Simulation summary

[r²SCAN] In2Al2GaAs4Sb [Imm2]: volume = 26.2 Å³ per atom
[GGA-PBEsol] güggenite (MgCu2O3): volume = 10.0 Å³ per atom; vs observed: volume = 9.94 Å³/atom (diffraction)